{"formula": "rhombohedral LaAlO3 (11-20) surface", "case": "film thickness 5.4 Å", "xc": "PBE0", "electron affinity [eV]": 1.31}
{"formula": "trigonal Al1 Ga1 In2 Sb4 (11-20) surface", "sg": "P3m1, No. 156", "case": "film thickness 6.7 Å", "xc": "DFT-PBEsol", "electron affinity [eV]": 4.42}
{"formula": "hexagonal Bi1 Na6 Sb1 (11-20) surface", "sg": "P-6m2, No. 187", "case": "film thickness 5.4 Å", "xc": "DFT-PBE", "electron affinity [eV]": 2.56}
{"formula": "Ga1 In1 Te2", "case": "sheet", "xc": "hybrid DFT (HSE06)", "remark": "doubtful", "electron affinity [eV]": 3.46}
{"formula": "O1 Zn1 (10-10) surface", "case": "film thickness 8.5 Å", "xc": "DFT-PBE", "electron affinity [eV]": 4.75, "observed": "electron affinity = 4.6 eV ((10-10) face)"}
{"formula": "zinc-blende CdSe", "sg": "F-43m", "case": "(110) surface, 13.2 Å film", "xc": "PBE+D3(BJ)", "electron affinity [eV]": 4.59, "observed": "CdSe (wurtzite, P63mc): electron affinity = 4.95 eV (300 K)"}
{"formula": "Bi2SSeTe", "sg": "R3m", "case": "sheet, 1 layer", "xc": "HSE06@PBE", "remark": "doubtful", "electron affinity [eV]": 4.75}
{"formula": "β-H2CdO2", "case": "sheet, 1-layer slab", "xc": "PBE+D3(BJ)", "electron affinity [eV]": 2.20}
{"formula": "zircon-type LaVO4 (110) surface", "case": "film thickness 7.9 Å", "xc": "DFT (r2SCAN)", "electron affinity [eV]": 4.12}
{"formula": "monoclinic K1 Sb2 (010) surface", "sg": "C2/m, No. 12", "case": "film thickness 6.3 Å", "xc": "DFT (r2SCAN)", "electron affinity [eV]": 2.32}
{"formula": "orthorhombic Cd1 Hg1 S3 Zn1 (010) surface", "sg": "Imm2, No. 44", "case": "film thickness 4.0 Å", "xc": "DFT (LDA)", "electron affinity [eV]": 4.15}
{"formula": "Ga4PAs3", "sg": "R3m", "case": "(11-20) surface, 10.1 Å film", "xc": "DFT-PBE", "electron affinity [eV]": 4.12}